First-principles data

| Crystal | Space group | System | Functional | Remark | Average volume per atom [A^3/atom] | measured |
|---|---|---|---|---|---|---|
| Ni2VTaO6 | R3 | - | SevenNet-l3i5 (machine-learned potential) | - | 10.8 | - |
| HfPdCuIn | F-43m | - | vdW-DF3-opt2 | - | 16.7 | - |
| FeSeO | P21/c | -1.2% biaxial strain in the (100) plane | HSE06 hybrid DFT | - | 11.9 | - |
| WPtS3Te | P3m1 | - | BEEF-vdW | - | 22.6 | - |
| La12Zn3Al | P4/mmm | - | HSE06 hybrid DFT | - | 31.2 | - |
| NbTa4Mo | C2/m | - | HSE06 hybrid DFT | - | 17.6 | - |
| ZrTi2NiSi4 | Pm | -3.6% biaxial strain in the (001) plane | DFT (PBEsol) | - | 15.1 | - |
| Ba3ZrTi2O9 | Pmm2 | +3% biaxial strain in the (010) plane | MACE-MPA-0 (machine-learned potential) | - | 14.7 | - |
| Mo2Pt2Se5Te3 | P3m1 | - | rVV10 | - | 23.9 | - |
| Sn3Ge7C2 | Cm | - | r2SCAN meta-GGA | - | 20.9 | - |
| Y4SiGeS2 | Cmmm | - | DFT (PBEsol) | - | 22.3 | - |
| Sn2ZrO4 | P42/mbc | - | DFT (PBEsol) | - | 17.2 | - |
| Ta3Co7MoAl | P3m1 | - | r2SCAN meta-GGA | doubtful | 12.9 | - |
| AuCuFe2O4 | P-6m2 | - | PET-OMat-S (machine-learned potential) | - | 12.3 | - |
| Gd2O3 | P63/mmc | - | BEEF-vdW | - | 16.6 | Gd2O3 (Ia-3): volume 15.80 Å³/atom (293 K, diffraction) |
| NiCuSn | I4mm | at 8 GPa | DFT (PBEsol) | - | 13.5 | - |
| Fe3CoPt2 | P2/m | -3.6% biaxial strain in the (010) plane | DFT (PBEsol) | - | 12.2 | - |
| Zn2SiO4-II | - | - | DFT (PBEsol) | - | 11.4 | Zn2SiO4 (R-3): volume 12.46 Å³/atom (diffraction) |
| Ta4CoP | P4/mcc | - | r2SCAN meta-GGA | - | 15.5 | - |
| LaAu6Si2 | P4/mmm | -1.6% biaxial strain in the (001) plane | HSE06 hybrid DFT | - | 18.5 | - |
| Co2Pd3Ni3 | Pmmm | - | DFT (PBEsol) | - | 12.1 | - |
| NaScO2 | P63/mmc | - | PET-OMAD-S (machine-learned potential) | - | 11.7 | NaScO2 (R-3m): volume 11.77 Å³/atom (diffraction) |
| TaRh2 | Cmmm | +1.5% biaxial strain in the (100) plane | DFT (PBEsol) | - | 15.0 | - |
| UPb3 | P4/mmm | - | MACE-MPA-0 (machine-learned potential) | - | 28.1 | UPb3 (Pm-3m): volume 27.36 Å³/atom (diffraction) |
| Cs2LiRuC6N6 | Fm-3m | - | SevenNet-0 (machine-learned potential) | - | 20.0 | - |
| C15H26O3S | P1 | at 1.5 GPa | r2SCAN+D3(BJ) | - | 7.3 | C15H26O3S (P1) at ambient pressure: volume 8.56 Å³/atom (293 K, diffraction) |
| MnFe4Al3 | P4/mmm | - | DFT (PBEsol) | - | 11.2 | - |
| Ru4Rh2NiAl7 | C2/m | at 9 GPa | HSE06 hybrid DFT | - | 12.4 | - |
| Co2AgCu3Al2 | R3m | - | DFT (PBEsol) | - | 12.3 | - |
| Ba2HfZrF12 | C222 | +1% biaxial strain in the (100) plane | DFT (PBEsol) | - | 14.9 | - |
| Sr2AgO2Cl | R-3m | - | SevenNet-l3i5+D3(BJ) (machine-learned potential) | - | 22.1 | - |
| C10H6As4S4 | Fmmm | - | rVV10 | - | 16.3 | - |